Computed values

| formula | symmetry | system | theory | result | measured |
|---|---|---|---|---|---|
| HfNbSe4 | - | sheet, +1% uniaxial strain in its plane, at right angles to a shortest lattice vector, other dimensions held | PET-MAD-S 1.6 (machine-learned potential) | E(ε) − E(0) 0.777 meV/atom; 2D uniaxial stress σ (positive in tension) 0.647 N/m | - |
| Zn3In2S6 | P3m1 | - | r2SCAN+D3(BJ) | calculated smallest valence-to-conduction band gap at the same k-point 0.355 eV | band gap = 2.8 eV (optical absorption) |
| NiCu7 | C2/m | biaxially strained by -1.2% in the (001) plane | PBEsol | average DOS within approximately ±0.2 eV of the Fermi level 0.385 states/eV per atom; E(ε) − E(0) 3.804 meV/atom; average in-plane stress (tensile positive) -4.340 GPa | - |
| InB4N5 | R3m | - | optB88-vdW | average DOS within approximately ±0.2 eV of the Fermi level 0.160 states/eV per atom | - |